With SevenNet-l3i5 (machine-learned potential), we obtain for the (11-20) face of CuCo (No. 187) (8.6 Å thick film) a specific surface energy of 1.92 J/m2.
Calculations on a N_O center (site 2 of 3) in In2Si2O7 (No. 12) (dopant: N, 14.3%) with LDA yield a total spin moment ms of the cell of 1 μB and a max. atomic spin moment ms of 0.445 μB.
Calculations on a neutral v_Si center (site 5 of 5) in CSi5 (No. 156) (simulation box of 24 atoms) with PBEsol yield a largest displacement of a host atom of 0.441 Å.
With SevenNet-l3i5 (machine-learned potential), we obtain for the (110) face of Zr2HfCN2 (No. 107) (4.6 Å thick film) a specific surface energy of 1.28 J/m2.
Calculations on a 2D sheet of Cd2Br3Cl with PBE yield a conduction band minimum below the vacuum level of 4.20 eV.
Experimentally, the (110) surface of GaAs (F-43m) has an ionisation energy of 5.4 eV (single crystal, (110) face, cleaved surface, photoelectric yield spectra). Calculations on the (110) surface of zinc-blende GaAs (F-43m) (16.3 Å film) with HSE06@PBE yield an IP of 5.25 eV.
With PBEsol, we obtain for a neutral v_C center (site 4 of 4) in GeSi9C4 (No. 8) (42-atom cell, μi = μi(pure element)) an energy of formation of -0.08 eV.
With PBEsol, we obtain for the (111) face of L12 GaFe3 (8.3 Å thick film) an average nearest-neighbor distance of 2.495 Å, a film thickness measured between the outermost atomic centers of 6.709 Å and a minimum nearest-neighbour distance of 2.474 Å.
Calculations on a Fe_In center in Al2InN2As (No. 119) (1 out of 5) with LDA yield a cell parameter a of 3.398 Å, a unit-cell edge length c of 15.41 Å, an average distance from the dopant site to its 4 nearest neighbors of 2.020 Å and a change in average atomic volume of -2.580 %.
Calculations on a neutral v_B center in monoclinic LiBO2 (simulation box of 32 atoms) with PBEsol yield a total spin moment ms of the cell of 3 μB and a max. atomic spin moment ms of 0.868 μB.
With LDA, we obtain for a Sb_Si center (site 2 of 2) in SnSiGe2 (No. 160) (1 out of 8) (remark: doubtful: it includes the strain energy of another functional's geometry) a substitution energy E_sub of 0.44 eV.
With PBEsol, we obtain for the (100) surface of WMoSi4 (C2/m) (11.7 Å film) a density of states within about 0.2 eV of the Fermi energy of 0.422 states/eV per atom.
With PBEsol, we obtain for the (100) face of AgO4I (No. 121) (5.2 Å thick film) a specific surface energy of 0.10 J/m2.
With PBEsol, we obtain for GaAlIn2As3Sb (No. 25) a maximum zone-centre phonon frequency ω_max of the modelled cell of 330.8 cm-1 and an excess enthalpy over a mechanical mixture of Pmm2 In2Ga2As3Sb and Pmm2 In2Al2As3Sb of -7.653 meV/atom.
With PBE+D3(BJ), we obtain for a Bi_Sn center in PtSnHfSe6 (No. 156) (1 out of 4) a substitution energy E_sub of 0.82 eV.
In the lab, C (P63/mmc) shows a band gap of 0.0 eV (film, 1 layer, electrical transport in field-effect transistors). Calculations on a 2D sheet of graphite (C) (No. 194) (4-layer) with r2SCAN+rVV10 yield a computed VBM–CBM gap of 0.00 eV.
Calculations on a Sn_Sb center (site 2 of 2) in a sheet of Sb4S3Te3 (1 out of 8) with SCAN (remark: doubtful) yield a workfunction of 5.23 eV.
Calculations on alpha-V2CuO6 (No. 2) with LDA yield a net magnetic moment μ of 0.06 Bohr magnetons per atom.
Calculations on MoSi2-type AlAu2 (No. 139) with PET-OMAD-S (machine-learned potential) yield a cell volume per atom of 16.1 Å³ per atom.
Calculations on Zr substituting for Ta (next to 7 Ge and 3 Si) in Ta3Ge5Si (C2) (1 in 9) with PBEsol yield a substitution energy E_sub of -0.91 eV.
Calculations on a 2D sheet of SbI3 with r²SCAN yield an average in-plane Young's modulus Y2D of 13.59 N/m.
Calculations on the (100) surface of TiSi (Cmmm) (9.0 Å film) with PBEsol yield an average nearest-neighbor distance of 2.620 Å, a film thickness measured between the outermost atomic centers of 7.323 Å and a minimum nearest-neighbour distance of 2.592 Å.
With MACE-MPA-0 (machine-learned potential), we obtain for NaSbSe2 (No. 227) an E_form of -0.64 eV/atom.
With TPSS, we obtain for the (100) face of BiSi2TaO8 (No. 119) (10.3 Å thick film) (remark: doubtful: it includes the strain energy of another functional's geometry) a specific surface energy of 0.46 J/m2.